magnesium cadmium selenide MgCdSe2 (P3m1), fixed MgZnSe2 cell; PET-OMat-S (machine-learned potential); compression modulus 71 GPa
KMgH3 (Pm-3m), +1.5% biaxial strain in the (001) plane; r2SCAN; lowest zone-centre optic mode frequency (negative when imaginary) 188.2 cm-1
HfZr2TiO8 (P-4m2); mBJ; theoretical smallest direct gap 3.355 eV
hafnium zirconium oxide HfZrO4 (P21), +1.2% (010) biaxial strain; optB88-vdW; theoretical bandgap energy 3.7 eV
HgMgTe2 (R3m); PET-OMat-S+D3(BJ) (machine-learned potential); Voigt–Reuss–Hill shear modulus 11.33 GPa; isotropic Young's modulus in the Voigt–Reuss–Hill (VRH) scheme 30.88 GPa; elastic stiffness c11 57.96 GPa; elastic stiffness c12 31.24 GPa; elastic stiffness c13 25.85 GPa; elastic stiffness c33 56.87 GPa
tin lead silicide Sn2PbSi (Pmm2); PET-OMat-S (machine-learned potential); average volume per atom 34 A^3/atom
lanthanum scandium nitride La3Sc2N5 (C2/m); MACE-MPA-0+D3(BJ) (machine-learned potential); average volume per atom 15 A^3/atom
rubidium silver antimonide Rb2AgSb (Cmcm), +1.6% (100) biaxial strain; LDA; electron effective mass 0.21 m_e
nickel cobalt silicide NiCo2Si (Fm-3m); PBE; density of states within about 0.2 eV of the Fermi energy 1.261 states/eV per atom; Fermi-surface average of v_F 2.262 10⁵ m/s; spin polarization near E_F -55.54 %; maximum atom-resolved spin moment 0.915 μ_B
A15 Zr3Au (Pm-3n), -2% (110) biaxial strain; EAM (force field); average volume per atom 23 A^3/atom [measured: unstrained Zr3Au (Pm-3n): volume 20.64 Å³/atom (diffraction)]
yttrium indium nitride YInN2 (P4/nmm), +0.8% uniaxial strain parallel to [110]; PBE; average volume per atom 14 A^3/atom
Ni3Sn2Bi2 intermetallic (Cm), -1% uniaxial strain parallel to [100]; optB86b-vdW; density of states within about 0.2 eV of the Fermi energy 0.507 states/eV per atom